Calculated properties

Compound  Symmetry  Case  Theory  Volume [Å³/atom]  lab value
wurtzite ZnTe  #186  +1.5% biaxial strain in the (11-20) plane  hybrid DFT (HSE06)  29.6  unstrained ZnTe (P63mc): volume 27.59 Å³/atom (diffraction)